Simulation summary

Task: estimate the SevenNet-0 (machine-learned potential) result for Zn4CdMgTe6 (space group P3m1, trigonal).
Answer: cell volume per atom 31.4 Å³/atom

Q: What does MACE-MPA-0 (machine-learned potential) give for WRu2Cu (space group Ama2)?
A: The bulk modulus is 287 GPa.

Experiment gives HfGeO4 (I41/a) a bulk modulus of 242 GPa.
Task: estimate the DFT (PBEsol) result for HfGeO4 (space group P21212, orthorhombic).
Answer: bulk modulus 207 GPa

Q: What does DFT-LDA give for Mo4HfTa (space group P-3m1, trigonal) (on the lattice of TaNbMo4)?
A: The near-Fermi-level density of states (DOS, window half-width ≈ 0.2 eV) is 0.693 states/eV per atom.

Q: What does PBE0 give for PtSnS2Se2 (space group C2/m, monoclinic) (-0.8% uniaxial strain along [001])?
A: The calculated band gap is 1.72 eV.

Q: What does DFT (PBEsol) give for Zn3CdMgTe5 (space group Imm2, orthorhombic)?
A: The conduction-band effective mass is 0.09 m_0.

Q: What does DFT-LDA give for AlBN2 (space group R3m, rhombohedral) (at 4.5 GPa)?
A: The cell volume per atom is 7.9 Å³/atom.

Task: estimate the HSE06 hybrid DFT result for CdCu4Sc (space group F-43m, cubic).
Answer: calculated band gap 0.00 eV

Task: estimate the AK13 result for AgAu2TeSe3I (space group Cm) (on the lattice of AgAu2TeSe3Br).
Answer: calculated smallest direct gap 1.127 eV

Task: estimate the HLE17 result for Al3As2Sb (space group Imm2, orthorhombic).
Answer: conduction-band effective mass 0.13 m_0

Task: estimate the SOGGA result for PdCoAs (space group F-43m, cubic).
Answer: E_f -0.17 eV/atom

Q: What does PET-OMAD-S (machine-learned potential) give for YLa2Ag (space group P4/mmm, tetragonal)?
A: The elastic tensor component C11 is 59.37 GPa, the elastic tensor component C12 is 20.36 GPa, the elastic tensor component C13 is 31.01 GPa, the elastic tensor component C33 is 39.87 GPa and the elastic tensor component C44 is 15.82 GPa.

Q: What does SCAN give for SnHfCu (space group P63mc, hexagonal) (on the lattice of CuTiSn)?
A: The near-Fermi-level density of states (DOS, window half-width ≈ 0.2 eV) is 0.279 states/eV per atom.

In experiments on VScO4 (I41/amd), the volume is 11.72 Å³/atom (diffraction).
Q: What does r2SCAN meta-GGA give for VScO4 (space group P2/c, monoclinic)?
A: The cell volume per atom is 10.2 Å³/atom.

Q: What does DFT-LDA give for AlCu3 (space group P63/mmc, hexagonal)?
A: The near-Fermi-level density of states (DOS, window half-width ≈ 0.2 eV) is 0.306 states/eV per atom and the total-energy difference E − E_Fm-3m is -23.81 meV per atom.

Task: estimate the PET-MAD-S 1.6 (machine-learned potential) result for Nb2HfN (space group P4/nmm, tetragonal) (+2% biaxial strain in the (001) plane).
Answer: cell volume per atom 15.3 Å³/atom

Task: estimate the MACE-MPA-0 (machine-learned potential) result for Zn2AgLa (space group F-43m, cubic).
Answer: polycrystalline longitudinal sound velocity 3.045 km/s, transverse acoustic velocity v_T in polycrystalline form 0.849 km/s and Debye temperature derived from elastic moduli 103.3 K

As measured, SiO2 (P3221) has a volume of 12.58 Å³/atom (298 K, diffraction).
Task: estimate the rigid-ion Morse (force field) result for SiO2 (space group Pbca, orthorhombic).
Answer: cell volume per atom 8.6 Å³/atom

Task: estimate the r2SCAN meta-GGA result for Zn3Cd3SeTe5 (space group P3m1, trigonal) (at 0.5 GPa).
Answer: cell volume per atom 30.5 Å³/atom

Q: What does HISS give for GaCo2Ru (space group Fm-3m, cubic)?
A: The near-Fermi-level density of states (DOS, window half-width ≈ 0.2 eV) is 0.353 states/eV per atom, the spin polarization near the Fermi level is -30.87 %, the G_VRH is 76.04 GPa, the E_VRH is 193.3 GPa, the elastic tensor component C11 is 192.6 GPa and the elastic tensor component C12 is 114.7 GPa.

Task: estimate the DFT (PBEsol) result for Lu2MgO4 (space group Fd-3m, cubic).
Answer: elastic tensor component C44 77.77 GPa, ν_H 0.279, polycrystalline longitudinal sound velocity 5.392 km/s, transverse acoustic velocity v_T in polycrystalline form 2.987 km/s and Debye temperature derived from elastic moduli 416.9 K

Q: What does WC give for Tl2Zn (space group I4/mcm, tetragonal) (on the lattice of ZnIn2)?
A: The near-Fermi-level density of states (DOS, window half-width ≈ 0.2 eV) is 0.371 states/eV per atom.

Task: estimate the PET-OMAD-S+D3(BJ) (machine-learned potential) result for Sb2Te2SeS (space group P-1).
Answer: bulk modulus 40 GPa

Task: estimate the PET-OMAD-S (machine-learned potential) result for BiCa2I (space group R-3m, rhombohedral).
Answer: cell volume per atom 34.3 Å³/atom

Q: What does DFT (PBEsol) give for Ni2PdPtSi2 (space group P4mm, tetragonal) (-0.8% uniaxial strain along [001])?
A: The basal-plane ρ_e-ph at room temperature is 10.07 μΩ cm, the phonon-limited electrical resistivity ρ_c at room temperature is 12.64 μΩ cm, the λ_e-ph is 0.120 and the conduction-electron mean free path at room temperature is 25.88 nm.

Q: What does DFT (PBEsol) give for PtSrAs (space group I41md, tetragonal) (remark: doubtful)?
A: The electron-phonon resistivity at 300 K is 44.0 μΩ cm.

Task: estimate the PET-OMAD-S (machine-learned potential) result for Pb4AgAu (space group P4/mmm, tetragonal).
Answer: G_VRH 10.38 GPa, E_VRH 29.04 GPa, ν_H 0.400, polycrystalline longitudinal sound velocity 2.335 km/s, transverse acoustic velocity v_T in polycrystalline form 0.954 km/s and Debye temperature derived from elastic moduli 106.5 K

Q: What does DFT (PBEsol) give for CaMnSe2O8 (space group C2/m)?
A: The conduction-band effective mass is 0.55 m_0.

Measurements on unstrained AlSb (F-43m) find a highest zone-centre phonon of 319 cm⁻¹ (infrared reststrahlen reflectivity).
Task: estimate the optB88-vdW result for AlSb (space group F-43m) (+1.5% shear strain between [110] and [001]) (remark: without LO-TO splitting).
Answer: highest optical phonon frequency at Γ 309 1/cm

Q: What does r²SCAN+D3(BJ)-ATM give for CsInCl3 (space group R-3)?
A: The cell volume per atom is 32.8 Å³/atom.

Q: What does MACE-MPA-0 (machine-learned potential) give for Co2ZrP2 (space group P-3m1, trigonal) (+1% uniaxial strain along [11-20])?
A: The energy difference ΔE with respect to the unstrained lattice is 0.672 meV per atom and the longitudinal stress in uniaxial tension (+) or compression (−) is 1.537 GPa.

Q: What does HSE06 hybrid DFT give for In5N4As (space group Imm2, orthorhombic)?
A: The cell volume per atom is 17.5 Å³/atom.